Simulation summary

compound & symmetry & case & lab value & functional & result \\
\hline
SiO$_2$ & #9 & - & SiO2 (α-quartz, P3121): band gap = 8.9 eV & HSE & calculated bandgap energy 7.52 eV \\
LaP & #194 & - & - & r²SCAN & magnetic moment per atom 0.00 μ_B/atom \\
ScNb$_3$Se$_6$ & #182 & - & - & r²SCAN+rVV10 with the gap of HSE06, with independent particles & k$_{film}$(365 nm) 1.52; refractive index n of the film at 365 nm 3.36 \\
SrBiFeTiO$_6$ & #146 & - & - & r²SCAN+U & atomic volume 12.2 Å^3/atom \\
MgGe$_3$Se$_4$ & #146 & - & - & B3LYP & low-frequency dielectric constant 16.9 \\
Ca$_2$AlVO$_6$ & #14 & - & - & HSE & calculated bandgap energy 3.01 eV \\
BaHf$_2$SnS$_6$ & #31 & - & - & HSEsol & atomic volume 22.8 Å^3/atom \\
AlZr$_6$N$_4$ & #63 & - & - & phonons alone in r²SCAN, at 300 K & electronic mean free path ℓ at T = 300 K calculated with r²SCAN 3.6 nm \\
Sc$_3$AlN$_2$ & #194 & - & - & r²SCAN & energy width of the hyperbolic regime 0.28 eV; CIE 1976 a,b chroma 13; L* value 72; CIELAB red–green component 5; b* value 12; smallest eigenvalue of the plasma frequency tensor 1.36 eV \\
Lu$_2$W$_3$O$_{12}$ & #113 & - & - & r²SCANh, of the electrons alone, at long wavelengths & index of refraction (n) 1.752; birefringence magnitude 0.040 \\
MnFeSi$_2$ & #4 & (011) slab & - & r²SCAN & E$_{surf}$ 1.87 J m⁻² \\
NaMg2Si4As7 & P21 & - & - & DFT-LDA & magnetic moment per atom 0.00 μ_B/atom \\
ZnSb$_2$ & #92 & - & - & HSEsol & magnetic moment per atom 0.00 μ_B/atom \\
VS$_2$ & #122 & - & - & HSE & calculated bandgap energy 0.85 eV \\
LuCu$_6$Ta$_7$O$_{22}$ & #5 & - & - & r²SCAN & magnetic moment per atom 0.00 μ_B/atom \\
Li$_2$HgGeTe$_4$ & #121 & - & - & HSE06+D3 & magnetic moment per atom 0.00 μ_B/atom \\
Pb$_2$FeOsO$_6$ & #74 & (001) slab & - & r²SCAN & E$_{surf}$ 0.85 J m⁻² \\
VPd$_3$ & #194 & - & VPd3 (I4/mmm): shear modulus = 75.5 GPa (ultrasonic sound velocities at 10 MHz) & r²SCAN & shear modulus 61 GPa; elastic modulus (E) 166 GPa \\
Cu$_3$PdO$_4$ & #65 & temperature: 300 & - & HSE & four-phonon contribution to the total scattering rate of heat-carrying phonons at 300 K (HSE06) 6 %; Λ at κ$_{cum}$/κ$_L$ = 0.5 (HSE06 phonon BTE, 300 K) 143.2 nm \\
LiZr3TaN6 & C2 & (11-1) surface & - & GGA-PBEsol & E$_{surf}$ 1.10 J m⁻² \\
ZnBeSe$_2$ & #122 & - & - & HSE & magnetic moment per atom 0.00 μ_B/atom \\
TiSnWO$_6$ & #14 & - & - & r²SCAN & ΔH$_f$ -2.45 eV per atom \\
V$_3$AlB$_8$ & #187 & - & - & r²SCAN & shear modulus 153 GPa; elastic modulus (E) 373 GPa \\
YBiO$_3$ & #62 & - & - & HSE06+D3 & magnetic moment per atom 0.00 μ_B/atom \\